Simulation summary

* Pt2CuAl (P4/mmm): DFT (r2SCAN) a-axis lattice constant 3.972 Å, unit-cell edge length c 3.489 Å, crystal density 14.50 g cm⁻³, average nearest-neighbour interatomic distance 2.643 Å
* InAlAsSb (Pmm2), at 0.5 GPa: DFT (r2SCAN) a-axis lattice constant 4.293 Å, unit-cell edge length b 4.340 Å, unit-cell edge length c 6.117 Å, crystal density 4.932 g cm⁻³, average nearest-neighbour interatomic distance 2.582 Å, smallest first-neighbour distance of aluminum 2.511 Å
* Cu2InBSe4 (I-4): hybrid DFT (HSE06) a-axis lattice constant 5.552 Å, unit-cell edge length c 10.80 Å, crystal density 5.674 g cm⁻³, average nearest-neighbour interatomic distance 2.239 Å, mean Se NN distance 2.081 Å
* RbNbS3 (Amm2): DFT (PBEsol) a-axis lattice constant 4.695 Å, unit-cell edge length b 6.951 Å, unit-cell edge length c 7.198 Å, crystal density 3.881 g cm⁻³, average nearest-neighbour interatomic distance 2.501 Å, average distance from Nb to its 4 nearest neighbors 2.335 Å
* LaNi (P21/m): DFT (r2SCAN) a-axis lattice constant 3.824 Å, unit-cell edge length b 4.319 Å, unit-cell edge length c 5.833 Å, crystal density 7.208 g cm⁻³, average nearest-neighbour interatomic distance 2.819 Å, average distance from La to its 7 nearest neighbors 3.002 Å
* lanthanum scandium oxide (LaScO3) (P21/m): DFT (r2SCAN) a-axis lattice constant 6.135 Å, unit-cell edge length b 4.017 Å, unit-cell edge length c 6.730 Å, crystal density 4.838 g cm⁻³, average nearest-neighbour interatomic distance 2.091 Å, conventional unit-cell parameter β 106.4 °; vs lab value: LaScO3 (perovskite, Pnma): density = 5.786 g/cm³ (from unit-cell volume)
* Ge2SiC (Pmm2): DFT (r2SCAN) (remark: doubtful: the k-mesh, or the interpolation on it, may be too coarse) a-axis lattice constant 3.198 Å, unit-cell edge length b 3.767 Å, unit-cell edge length c 5.290 Å, crystal density 4.830 g cm⁻³, average nearest-neighbour interatomic distance 2.067 Å, smallest first-neighbour distance of silicon 1.901 Å
* Ge3Si (R3m), +2% isotropic strain within the (0001) plane: DFT (r2SCAN) a-axis lattice constant 4.045 Å, unit-cell edge length c 19.30 Å, crystal density 4.482 g cm⁻³, average nearest-neighbour interatomic distance 2.430 Å, smallest first-neighbour distance of silicon 2.402 Å, longest Si–neighbour distance in the first coordination sphere 2.454 Å
* MgMoSe4 (C2/c): r2SCAN+rVV10 a-axis lattice constant 7.422 Å, unit-cell edge length b 15.49 Å, unit-cell edge length c 6.228 Å, crystal density 4.930 g cm⁻³, average nearest-neighbour interatomic distance 2.442 Å, conventional unit-cell parameter β 124.9 °
* Ti2RhPtGa2 (P-6m2), +1.6% isotropic strain within the (0001) plane: DFT (r2SCAN) a-axis lattice constant 4.458 Å, unit-cell edge length c 5.255 Å, crystal density 9.787 g cm⁻³, average nearest-neighbour interatomic distance 2.569 Å, smallest first-neighbour distance of titanium 2.558 Å, longest Ti–neighbour distance in the first coordination sphere 2.906 Å
* CsClF6 (R-3m), uniaxial [11-20] strain of +2%: DFT (r2SCAN) (remark: doubtful: two programs disagree under PBEsol) a-axis lattice constant 5.721 Å, unit-cell edge length c 15.06 Å
* zeta′-Au5Sn: DFT (r2SCAN) a-axis lattice constant 5.130 Å, unit-cell edge length c 14.52 Å, crystal density 16.61 g cm⁻³, average nearest-neighbour interatomic distance 2.930 Å, smallest first-neighbour distance of gold 2.918 Å, longest Au–neighbour distance in the first coordination sphere 2.989 Å; vs lab value: a = 5.092, c = 14.333 Å (diffraction), density = 17.08 g/cm³ (ζ', hcp)
* In2BP3 (I-4m2): DFT (r2SCAN) a-axis lattice constant 3.771 Å, unit-cell edge length c 17.22 Å, crystal density 4.523 g cm⁻³, average nearest-neighbour interatomic distance 2.317 Å, smallest first-neighbour distance of phosphorus 2.151 Å, longest P–neighbour distance in the first coordination sphere 2.483 Å
* AgIn2AsTe2 (I-4m2): DFT (r2SCAN) a-axis lattice constant 4.454 Å, unit-cell edge length c 19.41 Å, crystal density 5.756 g cm⁻³, average nearest-neighbour interatomic distance 2.723 Å
* NiCoO2 (R-3m), +2.4% biaxial strain in the (0001) plane: DFT (r2SCAN) a-axis lattice constant 2.857 Å, unit-cell edge length c 16.56 Å, crystal density 6.365 g cm⁻³, average nearest-neighbour interatomic distance 1.830 Å, smallest first-neighbour distance of oxygen 1.805 Å, longest O–neighbour distance in the first coordination sphere 1.906 Å
* Cs2SnCl2I2 (I4/mmm): hybrid DFT (HSE06) a-axis lattice constant 5.638 Å, unit-cell edge length c 19.33 Å, crystal density 3.833 g cm⁻³, average nearest-neighbour interatomic distance 3.201 Å, smallest first-neighbour distance of tin 2.819 Å, longest Sn–neighbour distance in the first coordination sphere 2.819 Å; vs lab value: a = 5.59, b = 5.59, c = 18.898 Å (single crystal, 293 K, single-crystal X-ray diffraction)
* CsMgBi (P4/nmm): hybrid DFT (HSE06) a-axis lattice constant 5.035 Å, unit-cell edge length c 9.186 Å, crystal density 5.222 g cm⁻³, average nearest-neighbour interatomic distance 3.302 Å, average distance from Cs to its 13 nearest neighbors 4.171 Å
* Ru2Co3 (C2/m): DFT (PBEsol) a-axis lattice constant 4.477 Å, unit-cell edge length b 2.578 Å, unit-cell edge length c 10.33 Å, crystal density 10.66 g cm⁻³, average nearest-neighbour interatomic distance 2.491 Å, average distance from Co to its 12 nearest neighbors 2.532 Å
* SrCu (R-3m): DFT (r2SCAN) a-axis lattice constant 4.301 Å, unit-cell edge length c 23.41 Å, crystal density 4.016 g cm⁻³, average nearest-neighbour interatomic distance 2.831 Å
* BaRh2Sn (R-3m), uniaxial [0001] strain of -1.5%: DFT (r2SCAN) a-axis lattice constant 4.582 Å, unit-cell edge length c 16.52 Å, crystal density 7.657 g cm⁻³, average nearest-neighbour interatomic distance 2.780 Å, smallest first-neighbour distance of barium 3.111 Å, longest Ba–neighbour distance in the first coordination sphere 3.111 Å
* Rb2NaRhI4Br2 (C2/m), at 1 GPa: DFT (r2SCAN) a-axis lattice constant 13.16 Å, unit-cell edge length b 7.731 Å, unit-cell edge length c 7.012 Å, crystal density 4.574 g cm⁻³, average nearest-neighbour interatomic distance 2.787 Å, smallest first-neighbour distance of rubidium 3.372 Å
* vanadium disilicide (VSi2) (Fddd), -1% isotropic strain within the (100) plane: DFT (r2SCAN) a-axis lattice constant 4.523 Å, unit-cell edge length b 7.880 Å, unit-cell edge length c 8.281 Å, crystal density 4.821 g cm⁻³, average nearest-neighbour interatomic distance 2.438 Å, smallest first-neighbour distance of vanadium 2.460 Å; vs lab value: unstrained VSi2 (hexagonal, P6222): density = 4.5 g/cm³
* wurtzite beryllium monosulfide, -0.75% isotropic strain within the (11-20) plane: DFT (r2SCAN) a-axis lattice constant 3.421 Å, unit-cell edge length c 5.624 Å, crystal density 2.380 g cm⁻³, average nearest-neighbour interatomic distance 2.098 Å, smallest first-neighbour distance of beryllium 2.098 Å, longest Be–neighbour distance in the first coordination sphere 2.106 Å; vs lab value: unstrained BeS (cubic, F-43m): density = 2.36 g/cm³ (298 K)
* CNb2 (P-3m1): DFT (r2SCAN) a-axis lattice constant 3.133 Å, unit-cell edge length c 4.983 Å, crystal density 7.754 g cm⁻³, average nearest-neighbour interatomic distance 2.197 Å, average distance from Nb to its 3 nearest neighbors 2.197 Å; vs lab value: a = 3.122, c = 4.964 Å (Mo2C type), density = 7.85 g/cm³ (Mo2C type, x-ray)